DFT results

Compound  Space group  System  Functional  Remark  Result  experiment
CaCo3V4O12 (calcium cobalt vanadium oxide)  Im-3  N substituting for O (N_O), 1 out of 24  r2SCAN meta-GGA  doubtful: the cells may differ in a second way, such as a distortion that only some of them made, so their differences needn't come from the stated change  largest local magnetic moment (spin contribution) 2.535 Bohr magnetons  -
brannerite UTi2O6  -  -  HSE06 hybrid DFT  -  largest local magnetic moment (spin contribution) 1.635 Bohr magnetons  -
RbAuI4O12  C2  neutral I vacancy (V_I) (site 2 of 2), 36-atom simulation cell  DFT (PBEsol)  doubtful: the result may have an error that comes from the set-up or the analysis  largest local magnetic moment (spin contribution) 0.283 Bohr magnetons  -
hexagonal cesium vanadium trichloride  P63/mmc  -  r2SCAN meta-GGA  not the ground state  largest local magnetic moment (spin contribution) 2.617 Bohr magnetons  ordered moment = 1.97 μB (for V, extrapolated to 0 K, by neutron scattering)
MgMnCr4Se8 (magnesium manganese chromium selenide)  I-4m2  -  SCAN+rVV10  -  largest local magnetic moment (spin contribution) 4.350 Bohr magnetons  -
Cu2FeAlO4 (copper iron aluminum oxide)  P-3m1  (11-20)-oriented surface, 4.2-Å-thick slab  HSE06 hybrid DFT  -  largest local magnetic moment (spin contribution) 4.111 Bohr magnetons  -
Rb3NiF7 (rubidium nickel fluoride)  P4/mbm  O substituting for F (O_F) (6-fold site), 1 out of 28  r2SCAN meta-GGA  doubtful: two programs disagree under PBEsol  largest local magnetic moment (spin contribution) 1.382 Bohr magnetons  -
Ag2FeSnS4  Fmm2  -  r2SCAN meta-GGA  -  largest local magnetic moment (spin contribution) 3.283 Bohr magnetons  -
Ba2CoSi2O7  C2/c  -  PBEsol+SOC  -  largest local magnetic moment (spin contribution) 2.535 Bohr magnetons; largest orbital moment magnitude on any atom 0.166 Bohr magnetons  -
ordered Mg0.4Cd0.6S0.8Te0.2  I-4m2  Ag substituting for Cd (Ag_Cd) (next to 4 S), 1 out of 15  r2SCAN meta-GGA  -  largest local magnetic moment (spin contribution) 0.129 Bohr magnetons  -
LiCrGe2O6  C2/c  (0 0 1)-oriented surface, 5.1-Å-thick slab  LDA+U  -  largest local magnetic moment (spin contribution) 2.855 Bohr magnetons  -
MgV4S8 (magnesium vanadium sulfide)  F-43m  -  HISS  -  largest local magnetic moment (spin contribution) 1.635 Bohr magnetons  -
CaSc2MoO6 (calcium scandium molybdenum oxide)  R3  N substituting for O (N_O) (4-fold site), 1 out of 24  DFT (PBEsol)  doubtful: two programs disagree under PBEsol  largest local magnetic moment (spin contribution) 1.156 Bohr magnetons  -
BaMnPtO6 (barium manganese platinum oxide)  P312  (11-20)-oriented surface, 7.7-Å-thick slab  PBEsol+SOC  -  largest local magnetic moment (spin contribution) 2.513 Bohr magnetons; largest orbital moment magnitude on any atom 0.031 Bohr magnetons  -
Fe-Co-Pd compound FeCoPd2  I4/mmm  (1 0 0)-oriented surface, 3.7-Å-thick slab  DFT (PBEsol)  doubtful: the result may have an error that comes from the set-up or the analysis  largest local magnetic moment (spin contribution) 3.154 Bohr magnetons  -
rubidium hexafluororuthenate(V) (RbRuF6)  R-3m  (11-20)-oriented surface, 7.8-Å-thick slab  DFT (PBEsol)  -  largest local magnetic moment (spin contribution) 1.707 Bohr magnetons  -
serrabrancaite (H2MnPO5)  -  -  PBEsol+U  not the ground state  largest local magnetic moment (spin contribution) 3.837 Bohr magnetons  -
K2AgNiBr6 (potassium silver nickel bromide)  R-3  (10-10)-oriented surface, 6.3-Å-thick slab  r2SCAN meta-GGA  -  largest local magnetic moment (spin contribution) 1.648 Bohr magnetons  -
ZnMnSiO5  P-1  -  TM  not the ground state  largest local magnetic moment (spin contribution) 2.727 Bohr magnetons  -
TlGeVCl6  P312  -  N12  -  largest local magnetic moment (spin contribution) 1.910 Bohr magnetons  -
KGeVCl6  P312  (11-20)-oriented surface, 9.8-Å-thick slab  TASK  -  largest local magnetic moment (spin contribution) 2.077 Bohr magnetons  -
ErSeI  Pmmn  two-dimensional crystal, 2-layer stack  HSE06+D3(BJ)  not the ground state  largest local magnetic moment (spin contribution) 2.998 Bohr magnetons  -
D03 Fe3Ge  -  -  DFT (PBEsol)  -  largest local magnetic moment (spin contribution) 2.563 Bohr magnetons  Fe3Ge (Pm-3m): ordered moment = 2.2 μB (for Fe, magnetization and Mossbauer spectroscopy)
CrBr2  P42/mnm  (001) surface, 3.7 Å film  vdW-DF-cx  -  largest local magnetic moment (spin contribution) 4.003 Bohr magnetons  -